At the MACE-MPA-0 (machine-learned potential) level, a Sn substitutional on Sc in In$_3$ScO$_6$ [R3, rhombohedral] (1/4 substitution) shows a substitutional energy of 4.70 eV.
At the PBEsol level, a (11$\bar{2}$0) slab of SnCdSrH$_2$ [P3m1, trigonal] (14.2-Å-thick slab) shows a geometric slab thickness excluding atomic radii of 13.72 angstrom and a smallest interatomic separation of 1.811 angstrom.
According to r²SCAN, GeSi3 [Pmma] has a computed smallest direct gap of 0.849 eV.
At the PBEsol level, a (010) slab of NbTaAsP [Imm2, orthorhombic] (3.4-Å-thick slab) shows an ionization potential (IP) of 4.97 eV.
At the r²SCAN level, a F substitutional on O (next to 2 Ta and 1 W) in TaWO$_4$ [P$\bar{4}$2$_1$m, tetragonal] (1/16 substitution) shows a unit-cell edge length a of 4.942 angstrom, a c-axis lattice parameter of 5.686 angstrom, an average bond length at the dopant site (3 nearest neighbors) of 2.228 angstrom and a change in average atomic volume of 1.042 %.
At the LDA level, a neutral Ge-on-Te antisite (next to 3 Sb) in Ge$_2$SbGaTe$_5$ [P3m1, trigonal] (36-atom supercell) shows a density of states N(E) averaged over approximately E$_F$ ± 0.4 eV of 0.364 states/eV per atom.
According to rSCAN, YLaBe$_3$As$_4$ [P$\bar{6}$m2, hexagonal] (remark: doubtful: the cell and its end members may not have kept one structure) has a ΔE$_{mix}$ vs. P$\bar{6}$m2 Be$_3$La$_2$As$_4$ and P$\bar{6}$m2 Be$_3$Y$_2$As$_4$ of 26.73 meV/atom.
At the PBEsol level, VW$_2$HfO$_8$ [Pmm2, orthorhombic] (remark: doubtful) shows a ρ of 5.737 g/cm^3, a mean NN distance of 1.894 angstrom, a unit-cell edge length a of 3.972 angstrom, a cell parameter along the b axis of 6.373 angstrom, a c-axis lattice parameter of 8.291 angstrom and a mean W–neighbor distance (5 nearest neighbors) of 1.939 angstrom.
At the RPBE level, In6SbAs4P [Cm] shows a V/N of 31.7 Å^3/atom.
At the PBE level, wurtzite SnC [P63mc] shows a computed smallest direct gap of 1.013 eV.
At the LAK level, a neutral interstitial H atom in Al$_3$AsSb$_2$ [P$\bar{4}$m2, tetragonal] (24-atom cell, chemical potentials of the pure elements) (remark: doubtful: it includes the strain energy of another functional's geometry) shows a ΔE$_f$ of 1.89 eV.
According to PBEsol, a (010) slab of TiZrSiGe [P2$_1$/m, monoclinic] (7.4-Å-thick slab) has a density of states N(E) averaged over approximately E$_F$ ± 0.2 eV of 0.649 states/eV per atom.
According to SevenNet-0 (machine-learned potential), a (001) slab of rock salt TiN [Fm$\bar{3}$m, cubic] (18.9-Å-thick slab) has a surface energy of 1.43 J/m².
At the HSE06 level, Ti$_3$Sr$_2$BaO$_9$ [P$\bar{3}$m1, trigonal] shows a computed largest gap near E$_F$ of 3.232 eV and a computed gap between the highest occupied and lowest unoccupied levels of 3.232 eV.
According to PET-MAD-S 1.6 (machine-learned potential), ordered Rb$_{0.5}$Na$_{0.5}$F [P4/mmm, tetragonal] has a c$_{44}$ of 12.15 GPa, a Poisson's ratio (Voigt–Reuss–Hill average) of 0.280, a longitudinal sound velocity v$_l$ (polycrystalline) of 4.294 km/s, a transverse wave speed c$_T$ in a polycrystalline solid of 2.374 km/s and a Debye temperature from elastic wave velocities of 297.2 K.
According to r²SCAN, a (110) slab of Ti$_4$CN$_3$ [P4/mmm, tetragonal] (4.2-Å-thick slab) (remark: doubtful: it includes the strain energy of another functional's geometry) has a surface energy of 1.60 J/m².
According to PET-OMat-S+D3(BJ) (machine-learned potential), In$_4$AsSbP$_2$ [Amm2, orthorhombic] has a longitudinal sound velocity v$_l$ (polycrystalline) of 4.084 km/s, a transverse wave speed c$_T$ in a polycrystalline solid of 2.199 km/s and a Debye temperature from elastic wave velocities of 239.1 K.
According to PBE+D3(BJ), ordered Al$_{0.625}$Ga$_{0.375}$N [Cm, monoclinic] (remark: doubtful: it includes the strain energy of another functional's geometry) has a formation energy from the elements of -1.27 eV atom⁻¹.
At the PBEsol level, a Cd substitutional on Zn (next to 3 Se and 1 Te) in ordered ZnSe$_{0.5}$Te$_{0.5}$ [P3m1, trigonal] (1/18 substitution) shows a unit-cell edge length a of 4.154 angstrom, a c-axis lattice parameter of 6.817 angstrom, an average bond length at the dopant site (4 nearest neighbors) of 2.687 angstrom and a change in average atomic volume of 1.264 %.
At the PBEsol level, a (010) slab of SnCuAg$_2$ [Pm, monoclinic] (6.9-Å-thick slab) shows a computed VBM–CBM gap of 0.00 eV.
At the r²SCAN+rVV10 level, an As substitutional on S (3-fold site) in HgPbS$_2$ [R3m, rhombohedral] (25% As-doped) shows a unit-cell edge length a of 4.026 angstrom, a c-axis lattice parameter of 23.10 angstrom, an average bond length at the dopant site (3 nearest neighbors) of 2.664 angstrom and a change in average atomic volume of 0.711 %.
At the r²SCAN level, a (110) slab of cubic LaH$_2$ (7.9-Å-thick slab) shows a density of states N(E) averaged over approximately E$_F$ ± 0.2 eV of 0.280 states/eV per atom.
At the PET-OMat-S (machine-learned potential) level, rock salt PbTe [Fm$\bar{3}$m, cubic] shows a V/N of 35.5 Å^3/atom. In the lab, it shows a volume of 33.61 Å³/atom (298 K, diffraction).
At the PBE level, VTaO$_5$ [P2/m, monoclinic] shows a V/N of 15.7 Å^3/atom. Measurements on VTaO5 (Pnma) find a volume of 16.19 Å³/atom (diffraction).
According to PBEsol, Cd4TeS3 [Pm-3m] has a formation energy from the elements of -0.40 eV atom⁻¹.
According to LDA, ordered CoAl$_{0.25}$Ga$_{0.75}$ [Im$\bar{3}$m, cubic] has a density of states N(E) averaged over approximately E$_F$ ± 0.4 eV of 0.515 states/eV per atom and a ΔE$_{mix}$ vs. Pm$\bar{3}$m CoGa and Pm$\bar{3}$m CoAl of -2.929 meV/atom.
According to PBE, a (10-10) film of CrTe (about 10 Å thick, with Se for the outermost Te) has a net magnetization of 1.88 Bohr magnetons per atom.
At the PBEsol level, a (111) slab of cubic diamond (C) (H-terminated 6.2 Å slab) shows a computed smallest direct gap of 2.895 eV. Measurements on bulk C (Fd-3m) find a smallest direct gap of 7.3 eV (ultraviolet reflectance with Kramers-Kronig analysis).
According to rVV10, a Sc substitutional on Mo in PtMoTe$_4$ [P$\bar{6}$m2, hexagonal] (1/4 substitution) has a density of states N(E) averaged over approximately E$_F$ ± 0.4 eV of 0.605 states/eV per atom.
According to TPSS, a neutral Be-on-As antisite in Be$_2$K$_2$AsP [P$\bar{6}$m2, hexagonal] (24-atom cell, chemical potentials of the pure elements) (remark: doubtful: it includes the strain energy of another functional's geometry) has a ΔE$_f$ of 4.86 eV.
At the AM05 level, a (110) slab of L10 PdFe (5.7-Å-thick slab) shows a work function of 4.39 eV.
At the PBE level, a (10$\bar{1}$0) slab of MgS [P6$_3$mc, hexagonal] (7.0-Å-thick slab) shows an E$_{vac}$ − E$_{CBM}$ of 3.85 eV.